Simulation summary

* rock-salt InN (space group Fm-3m), +3% uniaxial strain along [110], other dimensions held: HSE06 (remark: without LO-TO splitting) top zone-centre optical mode 287 1/cm [observed: InN (F-43m): highest zone-centre phonon 457 cm⁻¹ (film, Raman scattering)]
* Ga2Al3PN4 (space group R3m): SevenNet-0 (machine-learned potential) (remark: without LO-TO splitting) top zone-centre optical mode 729 1/cm
* PbCd₂Hg₂Se₅ (space group I4̄m2, #119): PBEsol (remark: without LO-TO splitting) top zone-centre optical mode 179 1/cm
* Rb2KAu3Bi2 (space group R-3m), at 2 GPa: PBEsol (remark: without LO-TO splitting) top zone-centre optical mode 166 1/cm
* Pd₂AuSn₂ (space group P3m1, #156), pressure: 3 GPa: PBEsol (remark: without LO-TO splitting) top zone-centre optical mode 217 1/cm
* AlB2-type ScB2 (space group P6/mmm), -1.5% uniaxial strain along [0001]: r2SCAN (remark: without LO-TO splitting) top zone-centre optical mode 767 1/cm
* VPd₃Au₂ (space group Cmmm, #65): SevenNet-l3i5 (machine-learned potential) (remark: not the ground state; without LO-TO splitting) top zone-centre optical mode 187 1/cm
* Ti4AuAsO2 (space group P-6m2): PBEsol (remark: without LO-TO splitting) top zone-centre optical mode 487 1/cm
* Y2In (space group P63/mmc): SevenNet-l3i5 (machine-learned potential) (remark: without LO-TO splitting) top zone-centre optical mode 137 1/cm
* ditungsten carbide (space group I4/mcm, #140): PET-OMat-S (machine-learned potential) (remark: without LO-TO splitting) top zone-centre optical mode 610 1/cm
* Zr₂N₂Te (space group P6₃/mmc, #194): HSE06 (remark: without LO-TO splitting) top zone-centre optical mode 630 1/cm
* BaPtCd₃ (space group I4mm, #107), same cell size and shape as BaPtIn₃: PBEsol (remark: without LO-TO splitting) top zone-centre optical mode 151 1/cm
* CuSn₄ (space group Ccce, #68), +2% [010] uniaxial strain: PET-MAD-S 1.6 (machine-learned potential) (remark: doubtful; without LO-TO splitting) top zone-centre optical mode 156 1/cm
* CuAuSn (space group F4̄3m, #216): PBEsol (remark: without LO-TO splitting) top zone-centre optical mode 161 1/cm
* LiNaNb₂S₆ (space group Pmm2, #25): PBEsol (remark: without LO-TO splitting) top zone-centre optical mode 506 1/cm
* manganese ditelluride (space group P6₃/mmc, #194): rVV10 (remark: not the ground state; without LO-TO splitting) top zone-centre optical mode 213 1/cm [observed: MnTe2 (Pa-3): highest zone-centre phonon 183 cm⁻¹ (single crystal, polarised Raman scattering)]
* SrCoSi (space group P4/nmm): HSE12s (remark: without LO-TO splitting) top zone-centre optical mode 412 1/cm
* Zr2ZnSi2 (space group C2/c): PBEsol (remark: without LO-TO splitting) top zone-centre optical mode 401 1/cm
* LiBiTi2O6 (space group P4mm): vdW-DF3-opt1 (remark: without LO-TO splitting) top zone-centre optical mode 796 1/cm
* Bi₃AlTe₆ (space group R3m, #160): GFN1-xTB (tight binding) (remark: without LO-TO splitting) top zone-centre optical mode 286 1/cm
* Li3Ga (space group Fm-3m), -3.6% biaxial strain in the (110) plane: PBEsol (remark: without LO-TO splitting) top zone-centre optical mode 440 1/cm
* lithium hexafluorotitanate (space group P3̄1m, #162): PBEsol (remark: without LO-TO splitting) top zone-centre optical mode 593 1/cm
* BeCuF₄ (space group P2₁/c, #14): HSE06 (remark: without LO-TO splitting) top zone-centre optical mode 699 1/cm
* Ti₃Nb₂Zn (space group Cmmm, #65): MACE-MPA-0 (machine-learned potential) (remark: doubtful: it relaxed to a cell whose proportions differ from the given one's by over 8%; without LO-TO splitting) top zone-centre optical mode 204 1/cm
* MgCaGe2P4 (space group I-4): PET-OMat-S (machine-learned potential) (remark: without LO-TO splitting) top zone-centre optical mode 378 1/cm
* ordered MgS₀.₅Te₀.₅ (space group P3m1, #156), +2.25% equibiaxial strain in (0001), other strain components zero: PBEsol (remark: without LO-TO splitting) top zone-centre optical mode 326 1/cm
* NaSrZnBi (space group F4̄3m, #216): LDA (remark: without LO-TO splitting) top zone-centre optical mode 144 1/cm
* Hf3Te2 (space group I4/mmm), +1.5% biaxial strain in the (001) plane, other dimensions held: r²SCAN+D3(BJ) (remark: without LO-TO splitting) top zone-centre optical mode 177 1/cm
* ordered Hf₀.₅Ti₀.₅Nb₄ (space group Cmmm, #65), +4.5% equibiaxial strain in (010), other strain components zero: PBEsol (remark: without LO-TO splitting) top zone-centre optical mode 198 1/cm
* TaCoCuAl (space group F4̄3m, #216): r2SCAN (remark: without LO-TO splitting) top zone-centre optical mode 307 1/cm
* zincblende boron phosphide, +4.5% shear deformation between [001] and [110]: r2SCAN (remark: without LO-TO splitting) top zone-centre optical mode 847 1/cm [observed: unstrained BP (zinc blende, F-43m): highest zone-centre phonon 794 cm⁻¹ (300 K, Raman scattering)]
* germanium carbide (space group P4₂/mnm, #136): r2SCAN (remark: without LO-TO splitting) top zone-centre optical mode 816 1/cm